First-principles data

PBEsol predicts that Pt3Ni5Si4 in P3m1 (+2.25% biaxial strain in the (10-10) plane) has a cell volume per atom of 13 Å^3/atom. PBE predicts that NbMnC in I-4m2 has a near-Fermi-level density of states (DOS, window half-width ≈ 0.2 eV) of 0.625 states/eV per atom, a spin polarization near the Fermi level of -24.05 % and a maximum spin magnetic moment on a single atom of 2.123 μB. PBE predicts that Ni2GeSi in Pmc21 ([010]–[001] shear strain: +2.25%) has a ⟨d_NN⟩ of 2.317 angstrom, a shortest Si–neighbor distance in the first coordination shell of 2.276 angstrom and a first-shell Si bond distance (max.) of 2.797 angstrom. In the lab, unstrained NaCuHfSe3 (Pnma) shows a volume of 22.00 Å³/atom (diffraction). PET-OMat-S (machine-learned potential) gives NaCuHfSe3 in Pnma (+3.6% strain applied along the [001] axis) a cell volume per atom of 23 Å^3/atom. PBEsol predicts that Pb3ZrTi2O9 in Pmm2 ((001) plane strained biaxially by +2%) has a cell volume per atom of 13 Å^3/atom. PW91 predicts that LaPt in Cmcm has a near-Fermi-level density of states (DOS, window half-width ≈ 0.2 eV) of 0.727 states/eV per atom and a mean Fermi speed of 5.483 10⁵ m/s. Measurements on unstrained WO3 (P21/c) find an electron mass of 0.9 m_e (298 K, approximate value). PBE predicts that monoclinic WO3 in P21/c (+1.6% uniaxial strain along [001]) (remark: doubtful: the cells may differ in a second way, such as a distortion that only some of them made, so their differences needn't come from the stated change) has an electron band mass of 0.40 m_e. SevenNet-l3i5 (machine-learned potential) gives Sr2GaTaO6 in P4/mbm a heat of formation of -2.7 eV atom⁻¹. rSCAN predicts that Lu2CH2 in I-4m2 has an electron band mass of 1.46 m_e. rigid-ion Morse (force field) predicts that Cu2ZnSiO4 in P-3m1 has a cell volume per atom of 11 Å^3/atom. rev-vdW-DF2 gives Li2Nb4O11 in C2/m (remark: doubtful) an electron band mass of 1.30 m_e. r2SCAN predicts that In8N5P3 in P3m1 has a cell volume per atom of 19 Å^3/atom. rigid-ion Morse (force field) gives CoZnO2 in P1 a G_VRH of 36.08 GPa, a VRH Young's modulus of 99.26 GPa, a largest normal-mode wavenumber at the simulation cell's Brillouin-zone center of 642.5 1/cm, a Poisson's ratio (Voigt–Reuss–Hill average) of 0.376, a longitudinal wave velocity of the polycrystalline aggregate of 5.739 km/s and a transverse elastic wave velocity in the polycrystal of 2.561 km/s. PBE gives Pb7S4Se3 in R-3m (-1% strain applied along the [11-20] axis) a computed minimum vertical band gap of 0.445 eV. Measurements on In2O3 (cubic bixbyite, Ia-3) find a band gap of 2.9 eV (indirect). PW91 predicts that In2O3 in R3m has a computed bandgap energy of 0.4 eV. As measured, unstrained TaSi2 (P6422) has a band gap of 0 eV (a metal, no gap). SCAN predicts that TaSi2 in I4/mmm (in the unit cell of WSi2) has a computed bandgap energy of 0.0 eV.